DFT results

Crystal & Symmetry & Case & measured & Functional & Remark & V/N [Å³/atom] \\
\hline
InSiTe$_3$ & P-31m & - & - & r2SCAN+rVV10 & - & 31.3 \\
germanium(IV) selenide (GeSe$_2$) & Fdd2 & - & - & r2SCAN+rVV10 & - & 29.2 \\
Sr2MnO3Cl & P4/nmm & - & volume 15.60 Å³/atom (diffraction) & r2SCAN meta-GGA & - & 15.7 \\
ZnNiBa$_2$ & Amm2 & - & - & r2SCAN+rVV10 & - & 32.6 \\
Zr$_3$PbO$_7$ & P2$_1$/m & - & - & r2SCAN meta-GGA & - & 14.8 \\
Cu$_2$Hg$_{0.5}$Mn$_{0.5}$SnS$_4$ & I-42m & disordered solid solution & - & r2SCAN meta-GGA & - & 20.8 \\
Fe$_{0.75}$Zr$_{0.25}$Pt$_3$ & Pm-3m & disordered solid solution & - & r2SCAN meta-GGA & - & 15.1 \\
stannous telluride (SnTe) & Pnma & - & SnTe (Fm-3m): volume 31.45 Å³/atom (diffraction) & r2SCAN+rVV10 & - & 32.2 \\
tetragonal spinel copper manganite & - & - & CuMn2O4 (Fd-3m): volume 10.25 Å³/atom (diffraction) & r2SCAN+U & - & 10.6 \\
Ba2CoB6O12 & R-3 & - & volume 11.51 Å³/atom (diffraction) & r2SCAN+U & - & 11.5 \\
Ta$_2$HfTe$_6$ & C2/m & - & - & r2SCAN+rVV10 & - & 28.2 \\
Zr5C3N2 & R-3m & - & - & r2SCAN meta-GGA & - & 12.7 \\
Ga$_{0.75}$Fe$_{0.25}$P & F-43m & disordered solid solution & - & r2SCAN meta-GGA & - & 20.0 \\
Ni$_{0.125}$Zn$_{0.875}$WO$_4$ & P2/c & disordered solid solution & - & r2SCAN+U & - & 10.9 \\
V0.35Ti0.65O2 & Pnma & random alloy & - & r2SCAN+U & - & 11.2 \\
TaSc$_5$C$_4$ & C2/m & - & - & r2SCAN meta-GGA & - & 14.8 \\
PdSe0.25S0.75 & P42/m & random alloy & - & r2SCAN meta-GGA & - & 18.0 \\
InYBr$_6$ & C2 & - & - & r2SCAN+rVV10 & - & 32.6 \\
Ni$_{0.875}$Mg$_{0.125}$MoO$_4$ & P2/c & disordered solid solution & - & r2SCAN+U & - & 10.7 \\
Rh$_3$Pa$_3$Sb$_4$ & I-43d & - & - & r2SCAN meta-GGA & - & 22.2 \\
Al$_2$GeO$_4$F$_2$ & Pnma & - & volume 10.11 Å³/atom (302 K, diffraction) & r2SCAN meta-GGA & - & 10.1 \\
TaGaBr$_6$ & C2/m & - & - & r2SCAN+rVV10 & - & 31.1 \\
(Mn$_{0.25}$Ca$_{0.75}$)$_2$SiO$_4$ & Pnma & disordered solid solution & - & r2SCAN+U & - & 13.2 \\
Ca$_4$S$_3$ & R-3m & - & - & r2SCAN+rVV10 & - & 25.8 \\
W$_{3.75}$Ta$_{1.25}$Si$_3$ & I4/mcm & disordered solid solution & - & r2SCAN meta-GGA & - & 14.6 \\
(Cu$_{0.625}$In$_{0.375}$)$_2$O & Pn-3m & disordered solid solution & - & r2SCAN meta-GGA & The cell didn't keep the structure that is given, since its atoms moved up to 2.3 Å from their sites and it was strained by 8%, so its values are those of a distorted form & 15.5 \\
calcium metatantalate (CaTa$_2$O$_6$) & Pnma & - & volume 12.41 Å³/atom (diffraction) & r2SCAN meta-GGA & - & 12.4 \\
NbNiP & Pnma & - & - & r2SCAN meta-GGA & - & 12.9 \\
delafossite CuYO$_2$ & R-3m & - & - & r2SCAN meta-GGA & - & 15.3 \\
BaMo0.75Sn0.25O3 & P4/mmm & random alloy & - & r2SCAN+U & - & 13.8 \\
Ca$_4$Se$_3$ & R-3m & - & - & r2SCAN+rVV10 & - & 28.6 \\
Sr$_{0.5}$La$_{0.5}$Al$_4$ & I4/mmm & disordered solid solution & - & r2SCAN meta-GGA & - & 21.7 \\